Simulation summary

PBE+U gives Cs3Cr5O9 in P31m a formation enthalpy of -1.7 eV atom⁻¹.
GGA-PBEsol predicts that molybdenum diarsenide (MoAs2) in C2/m, monoclinic (initial structure: C2) has a formation enthalpy of -0.3 eV atom⁻¹.
GGA-PBEsol gives ZnCuSe2 in R3m, rhombohedral a formation enthalpy of -0.4 eV atom⁻¹.
GGA-PBEsol predicts that CdNa2Se2 in Ibam, orthorhombic has a formation enthalpy of -0.8 eV atom⁻¹.
GGA-PBEsol gives CdPb3S4 in R-3m, rhombohedral a formation enthalpy of -0.5 eV atom⁻¹.
PBE+U predicts that Co2K2Rb4O5 in C2/m, monoclinic has a formation enthalpy of -1.4 eV atom⁻¹.
MACE-MPA-0 (machine-learned potential) gives ordered BaHf0.5Zr0.5O3 in P4/mmm, tetragonal a formation enthalpy of -3.5 eV atom⁻¹.
PET-OMAD-S (machine-learned potential) predicts that SnMo2HfS8 in C2/m, monoclinic has a formation enthalpy of -0.8 eV atom⁻¹.
GGA-PBEsol gives NaSi in Fm-3m a formation enthalpy of 0.9 eV atom⁻¹.
GGA-PBE predicts that Co7Si4 in P-6m2 (spins ferromagnetic) has a formation enthalpy of -0.4 eV atom⁻¹.
LDA predicts that ordered W0.5Mo0.5S1.5Se0.5 in P3m1, trigonal (remark: doubtful: it includes the strain energy of another functional's geometry) has a formation enthalpy of -1.0 eV atom⁻¹.
SevenNet-l3i5 (machine-learned potential) gives SrRuSe3 in Pm-3m a formation enthalpy of -0.5 eV atom⁻¹.
PBE+D3(BJ) gives ordered W0.25Mo0.75S2 in P-6m2, hexagonal a formation enthalpy of -1.0 eV atom⁻¹.
SevenNet-0 (machine-learned potential) gives Zn2K in Fd-3m, cubic a formation enthalpy of 0.1 eV atom⁻¹.
AM05 gives ordered Cu2Sb0.5As0.5 in P4mm, tetragonal (remark: doubtful: it includes the strain energy of another functional's geometry) a formation enthalpy of 0.1 eV atom⁻¹.
r²SCAN gives B2NP in Cm (remark: doubtful: it includes the strain energy of another functional's geometry) a formation enthalpy of -0.4 eV atom⁻¹.
r²SCAN predicts that MoTiSr2O6 in P4/mmm, tetragonal (remark: doubtful: it includes the strain energy of another functional's geometry) has a formation enthalpy of -3.1 eV atom⁻¹.
MACE-MPA-0 (machine-learned potential) predicts that NbTaC in P3m1, trigonal (P3m1-ordered, unlike-pair fraction 30%) has a formation enthalpy of -0.6 eV atom⁻¹.
Measurements on HfAl (Cmcm) find a formation enthalpy of -0.4135 eV/atom (direct synthesis calorimetry). PET-OMat-S (machine-learned potential) gives HfAl in P4/mmm a formation enthalpy of -0.4 eV atom⁻¹.
Experimentally, CdTe (F-43m) has a formation enthalpy of -102 kJ/mol (298 K). GGA-PBE predicts that wurtzite cadmium(II) telluride in P63mc, hexagonal (from an initial WZ structure) has a formation enthalpy of -0.5 eV atom⁻¹.
revPBE predicts that cubic LaTiO3 in Pm-3m has a formation enthalpy of -3.0 eV atom⁻¹.
MACE-MPA-0 (machine-learned potential) gives MgCuO2 in P-6m2, hexagonal a formation enthalpy of -1.7 eV atom⁻¹.
GGA-PBEsol gives Nb3Ta2C2N3 in Amm2, orthorhombic a formation enthalpy of -0.9 eV atom⁻¹.
PET-OMAD-S (machine-learned potential) predicts that ordered W0.75Mo0.25Ge0.25Si1.75 in I4mm, tetragonal has a formation enthalpy of -0.4 eV atom⁻¹.